Computed values

HfZrGa6 (I4mm)
functional: PET-OMat-S (machine-learned potential)
bulk modulus: 93 GPa

Y2Sc3In2N7 (R3m), -1% biaxial strain in the (0001) plane
functional: DFT-PBEsol
lattice constant a: 3.264 Å
lattice constant c: 55.87 Å
density: 6.187 g/cm³
mean distance to the nearest neighbour: 2.282 Å
shortest distance from In to its first shell of neighbours: 2.313 Å
longest distance from In to its first shell of neighbours: 2.329 Å

YSc2InN4 (P2/m), +2.4% biaxial strain in the (001) plane
functional: DFT-r2SCAN
lattice constant a: 5.801 Å
lattice constant b: 3.376 Å
lattice constant c: 5.685 Å
density: 5.566 g/cm³
mean distance to the nearest neighbour: 2.320 Å
shortest distance from Y to its first shell of neighbours: 2.397 Å

As2SeTe2 (R-3m)
functional: PBE+D3(BJ)
remark: without LO-TO splitting
top optical phonon: 219 cm-1

TiSiC2 (P3m1)
functional: MACE-MPA-0 (machine-learned potential)
shear modulus (Hill average): 66.29 GPa
Young's modulus (Hill average): 175.5 GPa
elastic constant C11: 296.6 GPa
elastic constant C12: 152.8 GPa
elastic constant C13: 90.65 GPa
elastic constant C33: 251.6 GPa

ZnSe (P6_3/mmc)
functional: LDA (VWN)
computed band gap: 0.00 eV
experimental value: ZnSe (sphalerite, F-43m): band gap 2.58 eV (at Γ)

NaAgBrI (R3m)
functional: MACE-MPA-0 (machine-learned potential)
remark: without LO-TO splitting
top optical phonon: 134 cm-1

Ba2ZrTiO6 (P4/mmm), +0.8% uniaxial strain along [110]
functional: DFT-r2SCAN
mean transverse strain: -0.187 %

PbSi2Ge3 (Cm), +2.25% biaxial strain in the (100) plane
functional: DFT-r2SCAN
density of states within about 0.4 eV of the Fermi level: 0.087 states/eV per atom
energy relative to the unstrained cell: 8.660 meV/atom
mean in-plane stress, positive in tension: 2.465 GPa

GaBP2 (P-4m2)
functional: DFT-r2SCAN
remark: doubtful: it includes the strain energy of another functional's geometry
energy of formation: -0.25 eV/atom

w-BN, +1.5% biaxial strain in the (0001) plane, other dimensions held
functional: GW (G0W0@PBE)
computed smallest direct gap: 9.923 eV
experimental value: BN (hexagonal layered, P63/mmc): smallest direct gap 6.36 eV (film, 300 K, photocurrent excitation spectroscopy)

Sn3Si3CGe5 (P3m1)
functional: PET-OMat-S (machine-learned potential)
elastic constant C44: 35.24 GPa